DFT results

We ran MACE-MPA-0 (machine-learned potential) on Al8P7As [R3] and found that its elastic tensor component C44 is 39.06 GPa, its Voigt-Reuss-Hill Poisson ratio ν_VRH is 0.289, its Vickers hardness (empirical model) is 6.011 GPa, its polycrystalline longitudinal elastic wave velocity vl is 7.055 km s⁻¹, its transverse wave speed cT in a polycrystalline solid is 3.846 km s⁻¹ and its Debye temperature (elastic) is 473.9 K.
When the Fe-Co-Pd compound Fe2CoPd [P-6m2] is calculated with SevenNet-0 (machine-learned potential), the elastic tensor component C44 is 35.68 GPa, the Voigt-Reuss-Hill Poisson ratio ν_VRH is 0.411, the polycrystalline longitudinal elastic wave velocity vl is 5.156 km s⁻¹, the transverse wave speed cT in a polycrystalline solid is 2.000 km s⁻¹ and the Debye temperature (elastic) is 284.6 K.
We ran SevenNet-0 (machine-learned potential) on LiBi [P4/mmm] and found that its elastic tensor component C44 is 8.00 GPa, its Voigt-Reuss-Hill Poisson ratio ν_VRH is 0.380, its polycrystalline longitudinal elastic wave velocity vl is 2.458 km s⁻¹, its transverse wave speed cT in a polycrystalline solid is 1.083 km s⁻¹ and its Debye temperature (elastic) is 126.3 K. In experiments on it, the Debye temperature is 133 K (calorimetric, T^3 term of low-temperature heat capacity in 1 kOe).
We ran SevenNet-0 (machine-learned potential) on Fe3Co3O8 (iron cobalt oxide) [R-3m] and found that its elastic tensor component C44 is 32.96 GPa.
When SnC3 [P-4m2] is calculated with PET-OMat-S (machine-learned potential), the elastic tensor component C44 is 122.4 GPa, the Voigt-Reuss-Hill Poisson ratio ν_VRH is 0.288, the Vickers hardness (empirical model) is 14.88 GPa, the polycrystalline longitudinal elastic wave velocity vl is 7.317 km s⁻¹, the transverse wave speed cT in a polycrystalline solid is 3.993 km s⁻¹ and the Debye temperature (elastic) is 607.6 K.
We ran optB88-vdW on rock-salt ScSb [Fm-3m] and found that its elastic tensor component C44 is 26.56 GPa.
We ran PET-MAD-S 1.6 (machine-learned potential) on CuCd2GaS4 (copper cadmium gallium sulfide) [I-42m] and found that its elastic tensor component C44 is 30.42 GPa, its Voigt-Reuss-Hill Poisson ratio ν_VRH is 0.352, its polycrystalline longitudinal elastic wave velocity vl is 4.589 km s⁻¹, its transverse wave speed cT in a polycrystalline solid is 2.192 km s⁻¹ and its Debye temperature (elastic) is 262.6 K.
When the Fe-Co-Ni compound Fe6CoNi [P4/mmm] is calculated with MACE-MPA-0 (machine-learned potential), the elastic tensor component C44 is 123.7 GPa.